Simulation summary

Compound & Symmetry & Case & Method & Result & measured \\
\hline
LaIr2Si & I41/amd & - & DFT-PBE & magnetic moment 0.0 μB per atom & - \\
beta-BiNbO4 & - & - & DFT (r2SCAN) & formation energy -2.3 eV per atom & - \\
LiSr2AlSn2 & Pmc21 & - & DFT-PBE & volume 28 Å³ per atom & - \\
NiPdGe2 & Pmn21 & - & DFT (r2SCAN) & magnetic moment 0.0 μB per atom & - \\
Zr3Au2Al & Fd-3m & - & DFT (r2SCAN) & formation energy -0.5 eV per atom & - \\
YCu4Fe3O12 & Im-3 & - & DFT (r2SCAN) & formation energy -1.3 eV per atom & - \\
Cs2TlGaTe4 & I-42m & - & DFT (r2SCAN) & density 5.47 g/cm³; energy above competing phases 31 meV/atom; cohesive energy 2.70 eV/atom & - \\
Ta3VRe2Al2 & C2 & - & DFT (r2SCAN) & magnetic moment 0.0 μB per atom & - \\
Pa2Au2In & P4/mbm & without spin polarization & DFT (r2SCAN) & formation energy -0.3 eV per atom & - \\
Be(OH)2 & P31 & - & DFT (r2SCAN) & volume 7 Å³ per atom & Be(OH)2 (P212121): volume = 7.36 Å³/atom (5 K, diffraction) \\
CsK2Cd3P3 & P-62m & - & DD-RSH-CAM with spin-orbit coupling & calculated excess of the least direct gap over the band gap by DD-RSH-CAM 0.10 eV & - \\
TlCuHfSe3 & Cmcm & - & hybrid DFT (HSE06) & calculated least direct gap 1.29 eV & - \\
TlCu2PtO4 & I4/mmm & - & r²SCAN+rVV10 & formation energy -0.7 eV per atom & - \\
Fe2OBr4 & C2/m & - & r²SCAN+U+rVV10 & largest atomic moment 3.46 μB; magnetisation 0.00 T; lead of parallel spins over the best other order -294 meV per magnetic atom & - \\
Zr4Nb8N3 & P4/mmm & - & DFT (r2SCAN) & density 7.93 g/cm³; energy above competing phases 53 meV/atom; cohesive energy 6.64 eV/atom; states at Fermi level 0.95 per eV per atom & - \\
SrTa2O6 & Pbam & - & DFT (r2SCAN) & formation energy -3.3 eV per atom & - \\